Calculations on an atomically thin sheet of Ge₄SSeTe₂ (space group Pm, monoclinic) (layer number N = 1) with DFT (LDA) (remark: doubtful) yield a directional harmonic mean hole mass ⟨1/mh*⟩⁻¹ of 0.389 m_0.

With DFT-HSE06, we obtain for HgZnSeTe(112̄0) (space group P3m1, trigonal) (8.6 Å thick layer) a computed band gap Eg of 1.9 eV.

With DFT-PBEsol, we obtain for Zn₂SeTe(112̄0) (space group P3m1, trigonal) (8.3 Å thick layer) a surface energy σ of 0.3 J m-2.

Calculations on Gd2O2Se (space group P-3m1) with HSE06+D3(BJ) yield a computed widest band gap in the vicinity of the Fermi level of 3.161 eV, a computed E_LUMO − E_HOMO of 3.161 eV and a largest local magnetic moment (spin contribution) of 6.849 μB. When it is measured, the band gap is 3.6 eV (powder).

With DFT (LDA), we obtain for a thin film exposing the (110) face of CuZn (ca. 8 Å thick, outermost copper exchanged for titanium) a DOS within ~0.2 eV of EF of 1.071 states/eV per atom.

With DFT-PBEsol, we obtain for minium (Pb₃O₄) an average electron effective mass of 0.36 m_0.

Calculations on TlBiSeTe(112̄0) (space group R3m, rhombohedral) (4.4 Å thick layer) with DFT-PBEsol yield an electron affinity χ of 3.6 eV.

Calculations on Fe₂PtPd(110) (space group Pmmm, orthorhombic) (6.5 Å thick layer) with DFT-PBE yield a DOS within ~0.2 eV of EF of 0.814 states/eV per atom, a degree of spin polarisation around EF of -69.42 % and a largest local magnetic moment (spin contribution) of 3.090 μB.

With DFT-PBEsol, we obtain for the (110) surface of CoRu (space group P4/mmm) (3.6 Å film) a surface energy σ of 3.1 J m-2.

With PBE+D3(BJ), we obtain for an atomically thin sheet of TiSeTe (space group P3m1, trigonal) (2-layer slab) an energy of cleavage of 0.6 J m-2.

With DFT-PBEsol, we obtain for a neutral Ag vacancy in AgCrS2 (space group R3m) (28-atom cell) a computed widest band gap in the vicinity of the Fermi level of 0.536 eV and a computed E_LUMO − E_HOMO of 0.000 eV.

Calculations on a Cu(Pd) center in PdPb₂ (space group I4/mcm, tetragonal) (1 in every 8 substituted) with DFT-PBE yield a unit-cell edge length a of 7.043 Å, a c-axis length of 5.890 Å, an average distance from the dopant site to its 10 nearest neighbors of 2.987 Å and a volume change per atom of -0.028 %.

With PBE+D3(BJ), we obtain for Mo₄Se₇Te (space group Pm, monoclinic) a unit-cell edge length a of 5.719 Å, a b lattice parameter of 3.305 Å and a c-axis length of 12.89 Å.

With DFT-PBEsol, we obtain for CdMnTe₂(112̄0) (space group P3̄m1, trigonal) (4.1 Å thick layer) a total magnetic moment per atom of 1.2 μB/atom.

With revPBE, we obtain for Fe₂B (space group I4/mcm, tetragonal) a DOS within ~0.4 eV of EF of 0.802 states/eV per atom, a degree of spin polarisation around EF of -10.23 % and a largest local magnetic moment (spin contribution) of 1.812 μB. When it is measured, the ordered moment is 1.9 μB (tetragonal CuAl2-type, for Fe).

Calculations on a Vac(O)× center (next to 2 Ta) in TaNbO₅ (space group Pm, monoclinic) (supercell size: 28 atoms) with DFT-PBEsol yield a mean radial displacement of the defect's first coordination shell (positive outward) of 0.071 Å and a max. displacement of host atoms of 0.294 Å.